Simulation summary

[DFT-r2SCAN] SnZr₆Zn in P6̄m2: average volume per atom = 21.5 Å3/atom
[PBEsol+DMFT] InCdCrF₆ in P312: calculated energy gap = 3.11 eV
[r²SCAN+rVV10] ScS in P63/mmc: electronic density of states near the Fermi level (within about 0.4 eV) = 0.586 states/eV per atom
[r²SCAN+D4] TlBa₂CsI₆ in R3: conduction-band effective mass = 1.32 m₀
[DFT (LDA)] ordered Mg₀.₅Hg₀.₅Se in I4̄2d, -1% uniaxial strain along [001]: average volume per atom = 26.9 Å3/atom
[rVV10] SnTiZrSe₆ in P3m1, +0.5% uniaxial strain along [0001]: electronic density of states near the Fermi level (within about 0.2 eV) = 0.158 states/eV per atom, strain-induced change in total energy = 0.062 meV per atom, σ_uniaxial (tensile > 0) = 0.174 GPa
[DFT-HSE06] SrNi2As2 in I4/mmm (remark: doubtful: it relaxed to a cell whose proportions differ from the given one's by over 8%): calculated energy gap = 0.00 eV; vs lab value: band gap 0 eV (a metal, no gap)
[rMS-RPBEl] L10 CuAu in P4/mmm: electronic density of states near the Fermi level (within about 0.2 eV) = 0.279 states/eV per atom, Fermi-surface average of v_F = 9.568 10⁵ m/s
[PET-OMat-S (machine-learned potential)] Al₆CuPdBa₂ in R3̄m: heat of formation = -0.34 eV/atom
[DFT-r2SCAN] InCd₂Pd₉ in P3̄m1: average volume per atom = 15.9 Å3/atom
[AM05] Cs2TiSe3 in Cmcm, -1% biaxial strain in the (010) plane: calculated energy gap = 0.83 eV
[M06-SX] Ti₂La₂O₇ in C2/m: calculated energy gap = 6.00 eV; vs lab value: Ti2La2O7 (P21): optical gap 4.0 eV
[DD-RSH-CAM] MnTe in Cmc2₁, +1.2% biaxial strain in the (100) plane: maximum local spin moment = 4.641 Bohr magnetons; vs lab value: unstrained MnTe (NiAs type, P63/mmc): ordered moment 5 μB (for Mn)
[rVV10] WNbS₄ in P2/m: average volume per atom = 19.4 Å3/atom
[DFT-PBEsol] Ge₂Sn₂S₃Se in R3m, +2.25% shear strain between [1-100] and [0001]: strain-induced change in total energy = 1.258 meV per atom, shear stress = 0.877 GPa
[DFT-r2SCAN] ZnPtTi in P4mm: average volume per atom = 14.9 Å3/atom
[r²SCAN+D3(BJ)] BeSe in P4/nmm, +1% uniaxial strain along [100]: calculated smallest direct gap = 3.121 eV; vs lab value: unstrained BeSe (zincblende, F-43m): smallest direct gap 5.5 eV (direct gap at zone centre)
[DFT-r2SCAN] Sr₄AsBiO in I4mm, on the lattice of Sr4PBiO: ⟨d_NN⟩ = 2.776 Å, mean distance between the arsenic site and the 13 closest atoms = 3.542 Å
[DFT (LDA)] NiGe in P2₁3: heat of formation = -0.24 eV/atom
[DFT-PBEsol] rock salt BaO in Fm3̄m: polycrystalline transverse sound velocity = 2.473 km s⁻¹, Debye characteristic temperature from elastic data = 299.3 K; vs lab value: transverse speed of sound 2.473 km/s (rock salt, 280 K, adiabatic, Hill average of single-crystal constants, ultrasonic pulse), Debye temperature 370 K (rock salt, calorimetric, from very high temperature heat capacity)
[DFT-r2SCAN] ordered PbSe₀.₂₅Te₀.₇₅ in P4/mmm: average volume per atom = 33.6 Å3/atom
[DFT-r2SCAN] NiSr₂O₃ in Immm: average volume per atom = 14.1 Å3/atom
[DFT-HSE06] LaPdCuZn in R3m, -1.2% biaxial strain in the (11-20) plane: calculated energy gap = 0.00 eV
[PET-OMat-S (machine-learned potential)] ZrSi₂ in Cmcm, -3% biaxial strain in the (001) plane, other dimensions held (remark: without LO-TO splitting): ω_max(Γ) = 449 1/cm
[PET-MAD-S 1.6 (machine-learned potential)] AlHg₂ in Cmmm: heat of formation = 0.24 eV/atom
[DFT-PBEsol] AlGa₃PSb₃ in Cm: Debye characteristic temperature from elastic data = 287.2 K
[DFT-PBEsol] zinc blende InP in F4̄3m: average volume per atom = 25.4 Å3/atom; vs lab value: volume 25.41 Å³/atom (diffraction)
[DFT-r2SCAN] In4S3 in R-3m: mass per unit volume = 5.536 g/cm3, ⟨d_NN⟩ = 2.767 Å, lattice parameter along the a axis = 3.968 Å, unit cell dimension c = 36.65 Å, mean distance between the sulfur site and the 6 closest atoms = 2.842 Å
[DFT-PBEsol] CaCN₂ in R3̄m: average volume per atom = 14.3 Å3/atom; vs lab value: volume 14.54 Å³/atom (diffraction)
[DFT-PBEsol] ZrHfPbCaO₆ in Cm: calculated energy gap = 3.23 eV
[PET-OMat-S (machine-learned potential)] NiRhY₂ in P4/mmm (remark: without LO-TO splitting): ω_max(Γ) = 204 1/cm
[DFT-r2SCAN] Cu₂CaSiS₄ in I4̄2m, -0.8% uniaxial strain along [100]: strain-induced change in total energy = 0.186 meV per atom, σ_uniaxial (tensile > 0) = -0.374 GPa